| Formula | Space group | System | lab value | Method | Remark | Atomic volume [Å3/atom] |
|---|---|---|---|---|---|---|
| tetragonal Nb1 Ru3 | I4/mmm | -2.4% uniaxial strain along [001] | - | SevenNet-l3i5 (machine-learned potential) | - | 15.0 |
| monoclinic Co1 Fe2 Rh6 Ti3 | C2/m | - | - | DFT (PBEsol) | - | 13.1 |
| SnGe3SSe3 | I4mm | - | - | MACE-MPA-0 (machine-learned potential) | - | 23.6 |
| C2I4O2Pt2 | C2/c | - | - | r2SCAN+D3(BJ) | - | 28.9 |
| HgMn6S7 | I-4m2 | - | - | MACE-MPA-0 (machine-learned potential) | - | 23.1 |
| tetragonal Bi3 In3 Pd1 | I4mm | - | - | DFT (PBEsol) | - | 25.5 |
| tetragonal Ni2 Pd9 Se1 | P4/mmm | - | - | MACE-MPA-0 (machine-learned potential) | - | 14.9 |
| MgBeSnPbP4 | Ama2 | - | - | DFT (PBEsol) | - | 22.6 |
| Nb3CrC2N2 | P3m1 | - | - | r2SCAN meta-GGA | - | 10.5 |
| hexagonal Co5 Ge3 Ni1 | P6_3/mcm | at 6 GPa | - | SevenNet-l3i5 (machine-learned potential) | - | 11.3 |
| triclinic C3H20Cl2N2O5Pt | P-1 | at 0.5 GPa | C3H20Cl2N2O5Pt (P-1) at ambient pressure: volume = 9.32 Å³/atom (150 K, diffraction) | r2SCAN+D3(BJ) | - | 8.6 |
| TiRu2Si | Fm-3m | +0.5% uniaxial strain along [110] | - | DFT (PBEsol) | - | 13.1 |
| Cd3Be2Se4Te | R3m | - | - | PET-OMat-S (machine-learned potential) | - | 25.8 |
| tetragonal Ge4 N8 Pb1 Si1 | I-4 | - | - | DFT (PBEsol) | - | 11.9 |
| PtS2 | R-3m | at 6 GPa | PtS2 (P-3m1) at ambient pressure: volume = 18.26 Å³/atom (diffraction) | HSE06+D3 | - | 19.4 |
| Yb2PdAuSb2 | P-4m2 | - | - | DFT (PBEsol) | - | 23.8 |
| orthorhombic As2 Ga1 In3 P2 | Amm2 | - | - | r2SCAN meta-GGA | - | 25.6 |
| monoclinic Al2 Se5 | C2/m | at 3 GPa | - | rVV10 | - | 23.4 |
| tetragonal Ba1 Ca2 N1 P1 | P4/mmm | - | - | HSE06 hybrid DFT | - | 24.5 |
| hexagonal In1 N2 Y3 | P6_3/mmc | at 16 GPa | - | PET-MAD-S 1.6 (machine-learned potential) | - | 16.7 |
| ZrTiCo2 | P4/mmm | P4/mmm order with 33% unlike pairs | - | DFT (PBEsol) | - | 13.9 |
| trigonal Ba3 Fe2 Se9 Sr1 | P3m1 | at 1.5 GPa | - | HSE06 hybrid DFT | not the ground state | 28.6 |
| triclinic Bi1 O2 S3 Sb1 Sr2 | P-1 | P-1 order with 60% unlike pairs | - | r2SCAN meta-GGA | - | 22.6 |
| CaZn2Ga | R-3m | - | - | TM | - | 20.0 |